Formula  Symmetry  Case  Theory  Volume per atom [A^3/atom]  experimental value
In5GaP5Sb  P3m1  -  PBE  27.3  -
Ga2MnTi  Cmmm, orthorhombic  -  PET-OMat-S (machine-learned potential)  14.9  -
ZnTe (zinc telluride)  -  -  WC  28.0  volume 28.22 Å³/atom (diffraction)
ordered Hf0.5Zr0.5C  P4/mmm, tetragonal  -  LDA  12.2  -
NiRuSi2  P21, monoclinic  -  PBEsol  12.0  -
ordered Si0.5Ge0.25Sn0.25  Pmm2, orthorhombic  -  r2SCAN  24.1  -
3R-WS2  R3m  +2% uniaxial strain along [0001]  r2SCAN+D3(BJ)  18.3  unstrained WS2 (R3m): volume 17.74 Å³/atom (diffraction)
rock-salt scandium(III) nitride  -  +2.4% uniaxial strain along [110]  SCAN  11.6  unstrained ScN (Fm-3m): volume 10.94 Å³/atom (diffraction)
MoW3S4Te4  Pm, monoclinic  -  r2SCAN+D3(BJ)  22.3  -
ordered Sc0.5Al0.5N  Cm, monoclinic  -  RPBE  11.9  -
Ag3PO4 (trisilver phosphate)  C2/c, monoclinic  -  MACE-MPA-0 (machine-learned potential)  14.6  Ag3PO4 (P-43n): volume 13.68 Å³/atom (diffraction)
ReMoW2S8  P3m1, trigonal  +1.2% uniaxial strain along [11-20]  PBE+D3(BJ)  17.3  -
ordered CuCl0.5I0.5  P3m1, trigonal  -  PBEsol  22.4  -
AlGa2Sc3N6  Cm, monoclinic  at 16 GPa  PET-OMat-S (machine-learned potential)  11.3  -
YGaN2  Pmc21, orthorhombic  -  PBE  14.7  -
SnSrAu2O4  P-3m1, trigonal  +3.6% biaxial strain in the (10-10) plane  LDA  16.7  -